According to r2SCAN meta-GGA, tetragonal Ti2SiC in P4/mmm (+0.5% uniaxial strain along [100]) has an average DOS within approximately ±0.2 eV of the Fermi level of 0.160 states/eV per atom, an average vF of 3.976 10⁵ m/s, a strain energy of 0.253 meV/atom and an axial stress under uniaxial loading (tensile positive) of 1.201 GPa.
At the DFT-LDA level, orthorhombic Ti4NiPd in Cmmm shows an average DOS within approximately ±0.2 eV of the Fermi level of 0.710 states/eV per atom.
At the r2SCAN+SOC level, cubic TiCu2Ga in Fm-3m shows an average DOS within approximately ±0.2 eV of the Fermi level of 0.398 states/eV per atom and an average vF of 5.249 10⁵ m/s.
At the DFT (PBEsol) level, orthorhombic TaVSn in Imma (on the lattice of TaVGa) shows an average DOS within approximately ±0.2 eV of the Fermi level of 0.720 states/eV per atom.
At the r2SCAN+SOC level, monoclinic MoSSe in P21/m (on the lattice of ZrSSe) shows an average DOS within approximately ±0.2 eV of the Fermi level of 0.623 states/eV per atom.
Measurements on unstrained Mn2AlB2 (Cmmm) find an ordered moment of 0.71 μB (for Mn, 1.6 K, neutron powder diffraction). At the HSE06 hybrid DFT level, manganese aluminum boride MAB phase (+2% uniaxial strain along [100]) shows an average DOS within approximately ±0.2 eV of the Fermi level of 0.104 states/eV per atom, a spin polarization P close to the Fermi level of 93.78 %, a maximum atom-resolved spin moment of 0.627 μB, a strain energy of 4.947 meV/atom and an axial stress under uniaxial loading (tensile positive) of 8.898 GPa.
According to DFT (PBEsol), tetragonal CoNiAg4 in P4/mmm has an average DOS within approximately ±0.2 eV of the Fermi level of 0.868 states/eV per atom, a spin polarization P close to the Fermi level of -44.20 %, an isotropic shear modulus μ (Hill approximation) of 46.79 GPa, a Young's modulus (Voigt–Reuss–Hill average) of 126.6 GPa, an elastic stiffness coefficient c11 of 229.0 GPa and an elastic stiffness coefficient c12 of 86.20 GPa.
At the r2SCAN meta-GGA level, tetragonal ZnSnBi2 in I-42d shows an average DOS within approximately ±0.2 eV of the Fermi level of 0.056 states/eV per atom.